Calculated properties

Task: estimate the PET-OMat-S (machine-learned potential) result for Nb3MnSe6 (P6_322, #182).
Answer: cell volume per atom 20.9 A^3/atom

Q: What does PBEsol give for MgSiN2 (P3m1)?
A: The cell volume per atom is 10.9 A^3/atom.

Experimentally, unstrained ThAl2 (P6/mmm) has a volume of 23.13 Å³/atom (diffraction).
Task: estimate the LDA+SOC result for AlB2-type ThAl2 (-1.2% uniaxial strain along [0001]).
Answer: cell volume per atom 22.2 A^3/atom

Q: What does PBE give for HfTiTaNbN4 (P2/m, #10)?
A: The cell volume per atom is 10.8 A^3/atom.

Task: estimate the PBEsol result for BaSrTi2O6 (Pmm2, #25) (+0.5% biaxial strain in the (100) plane).
Answer: cell volume per atom 12.4 A^3/atom

Experiment gives unstrained BiSI (Pnma) a volume of 29.62 Å³/atom (diffraction).
Q: What does PET-OMAD-S+D3(BJ) (machine-learned potential) give for demicheleite-(I) (BiSI) (+1.5% uniaxial strain along [010])?
A: The cell volume per atom is 27.2 A^3/atom.

Q: What does PET-MAD-S 1.6+D3(BJ) (machine-learned potential) give for Al2PAs (P3m1, #156)?
A: The cell volume per atom is 21.4 A^3/atom.

Q: What does MACE-MPA-0 (machine-learned potential) give for NaGe5 (P-42_1m, #113)?
A: The cell volume per atom is 21.8 A^3/atom.

Q: What does PBE+D3(BJ) give for Sn3S5Se (P3m1, #156) (-1.5% biaxial strain in the (0001) plane)?
A: The cell volume per atom is 22.6 A^3/atom.

Q: What does optB88-vdW give for Cu6SbAsSe8 (Amm2, #38) (-0.75% biaxial strain in the (001) plane)?
A: The cell volume per atom is 23.4 A^3/atom.

Q: What does SevenNet-0+D3(BJ) (machine-learned potential) give for HfZrTi2O8 (Cmm2, #35)?
A: The cell volume per atom is 11.7 A^3/atom.

Task: estimate the PET-OMat-S (machine-learned potential) result for HfTiGeSi3 (C2, #5).
Answer: cell volume per atom 15.7 A^3/atom

As measured, HgTe (F-43m) has a volume of 33.85 Å³/atom (diffraction).
Q: What does BLYP give for wurtzite HgTe?
A: The cell volume per atom is 40.4 A^3/atom.

Task: estimate the PET-OMat-S (machine-learned potential) result for BaCaSn2O6 (Fm-3m).
Answer: cell volume per atom 14.1 A^3/atom

In experiments on Rb2LiFeF6 (R-3m), the volume is 14.37 Å³/atom (diffraction).
Q: What does PBE+U give for Rb2LiFeF6 (P-3m1)?
A: The cell volume per atom is 16.3 A^3/atom.

When Nb (Im-3m) is measured, the volume is 17.98 Å³/atom (diffraction).
Q: What does SevenNet-l3i5 (machine-learned potential) give for Nb (Fm-3m)?
A: The cell volume per atom is 18.9 A^3/atom.

Q: What does SCAN give for 4H-GeC (-2% biaxial strain in the (0001) plane)?
A: The cell volume per atom is 11.5 A^3/atom.

Task: estimate the SevenNet-l3i5 (machine-learned potential) result for ScInAlN3 (C2/m) (-3.6% biaxial strain in the (100) plane).
Answer: cell volume per atom 10.8 A^3/atom

Q: What does SevenNet-0 (machine-learned potential) give for CdZnGa4O8 (C2/m, #12) (+1% biaxial strain in the (001) plane)?
A: The cell volume per atom is 11.4 A^3/atom.

Task: estimate the PBE result for Ho2CoGa8 (P4/mmm, #123).
Answer: cell volume per atom 18.1 A^3/atom

Task: estimate the PBE result for ZrTi3S8 (C222) (-1% biaxial strain in the (001) plane).
Answer: cell volume per atom 21.0 A^3/atom

Q: What does PET-OMat-S (machine-learned potential) give for HfZrMo2N4 (Pmm2, #25) (Pmm2 order with 62% unlike pairs)?
A: The cell volume per atom is 10.9 A^3/atom.

Q: What does PBE+D3(BJ) give for ScB5N6 (R32) (at 0.5 GPa)?
A: The cell volume per atom is 9.3 A^3/atom.

Q: What does PBEsol give for CaSeO4 (P6_222, #180)?
A: The cell volume per atom is 16.2 A^3/atom.

Task: estimate the PBE+D3(BJ) result for Fe4STe3 (I4mm) (at 3 GPa).
Answer: cell volume per atom 18.3 A^3/atom

Task: estimate the PBEsol result for Y2Se2Te (I-4m2, #119) (at 2 GPa).
Answer: cell volume per atom 31.6 A^3/atom

Measurements on unstrained ThTi2O6 (C2/c) find a volume of 12.11 Å³/atom (diffraction).
Q: What does r2SCAN give for ThTi2O6 (C2/c, #15) (+0.5% uniaxial strain along [010])?
A: The cell volume per atom is 12.2 A^3/atom.

Q: What does SevenNet-0 (machine-learned potential) give for Hf2Ti3N5 (C2/m, #12)?
A: The cell volume per atom is 10.5 A^3/atom.

Q: What does PBEsol give for La4O3S3 (P2/m) (at 6 GPa)?
A: The cell volume per atom is 19.7 A^3/atom.

Task: estimate the PBE+U result for Gd3Ni8Al (P6_3/mmc, #194).
Answer: cell volume per atom 15.1 A^3/atom

In experiments on Ru2FeSn (Fm-3m), the volume is 14.91 Å³/atom (diffraction).
Q: What does PBEsol give for Ru2FeSn (Fm-3m, #225)?
A: The cell volume per atom is 14.5 A^3/atom.

Q: What does PBEsol give for Sc4C2TeSe (R3m, #160)?
A: The cell volume per atom is 21.7 A^3/atom.